optB88-vdW gives Cu₆GaPb [No. 25] (under uniaxial strain of -3% in the [100] direction) an atomic volume of 14.4 Å³ per atom.
PET-OMat-S (machine-learned potential) gives GaAlSb2 [R3m] an atomic volume of 30.1 Å³ per atom.
PBE gives La2O2Te [I4/mmm] (-1% biaxial strain in the (001) plane) an atomic volume of 22.3 Å³ per atom. Experimentally, unstrained La2O2Te (I4/mmm) has a volume of 22.13 Å³/atom (diffraction).
PBEsol gives ordered AlSb₀.₂As₀.₈ [No. 160] an atomic volume of 24.1 Å³ per atom.
r²SCAN predicts that ordered Sc₀.₅In₀.₅N [No. 31] (under uniaxial strain of +0.8% in the [001] direction) has an atomic volume of 15.0 Å³ per atom.
PBEsol predicts that CHfSiO6 [P1] has an atomic volume of 11.8 Å³ per atom.
LDA predicts that GaB₃N₂As₂ [No. 25] has an atomic volume of 13.2 Å³ per atom.
rev-vdW-DF2 predicts that BaFeCO2 [P4/mmm] has an atomic volume of 12.7 Å³ per atom.
PBEsol gives MnCo₃ [No. 221] an atomic volume of 10.3 Å³ per atom.
PET-MAD-S 1.6 (machine-learned potential) gives TiGe [No. 216] an atomic volume of 24.5 Å³ per atom.
r²SCAN gives α-CsPbI3 [Pm-3m] an atomic volume of 51.2 Å³ per atom. Experiment gives CsPbI3 (Pnma) a volume of 44.39 Å³/atom (293 K, diffraction).
PBEsol gives hexagonal Li₃P [No. 194] an atomic volume of 14.3 Å³ per atom. Experiment gives it a volume of 14.63 Å³/atom (167 K, diffraction).
r²SCAN gives alpha-LiAlO₂ (under uniaxial strain of -0.5% in the [0001] direction) an atomic volume of 8.0 Å³ per atom. In the lab, unstrained LiAlO2 (P41212) shows a volume of 10.52 Å³/atom (diffraction).
PBE gives PbHfO₃ [No. 160] (under biaxial strain of +2% in the (0001) plane) an atomic volume of 15.0 Å³ per atom. As measured, unstrained PbHfO3 (Pbam) has a volume of 13.97 Å³/atom (diffraction).
PBEsol predicts that SrHfO₃ [No. 160] (at a pressure of 10 GPa) has an atomic volume of 13.1 Å³ per atom.
WC predicts that ordered HgS₀.₅Se₀.₅ [No. 166] has an atomic volume of 21.6 Å³ per atom.
PET-MAD-S 1.6 (machine-learned potential) predicts that Ba₂HfTaO₆ [No. 123] (under uniaxial strain of -2.4% in the [001] direction) has an atomic volume of 13.9 Å³ per atom.
LDA predicts that Zr₅SiN₈ [No. 216] has an atomic volume of 12.3 Å³ per atom.
PBE predicts that zinc blende InN has an atomic volume of 16.1 Å³ per atom. In the lab, InN (P63mc) shows a volume of 15.39 Å³/atom (diffraction).
r²SCAN gives ZrCoBi [F-43m] (-1.5% uniaxial strain along [001]) an atomic volume of 19.5 Å³ per atom.
LDA predicts that C40 TaSi₂ has an atomic volume of 14.2 Å³ per atom. In experiments on TaSi2 (P6222), the volume is 14.47 Å³/atom (diffraction).
LDA gives Ga₃AlN₂AsP [No. 8] (under biaxial strain of -0.75% in the (010) plane) an atomic volume of 15.2 Å³ per atom.
MACE-MPA-0 (machine-learned potential) predicts that ordered BaSc₂Hf₀.₅Zr₀.₅O₆ [No. 6] (at a pressure of 16 GPa) has an atomic volume of 12.0 Å³ per atom.
LDA gives hcp Li an atomic volume of 19.0 Å³ per atom. In experiments on it, the volume is 21.34 Å³/atom (78 K, diffraction).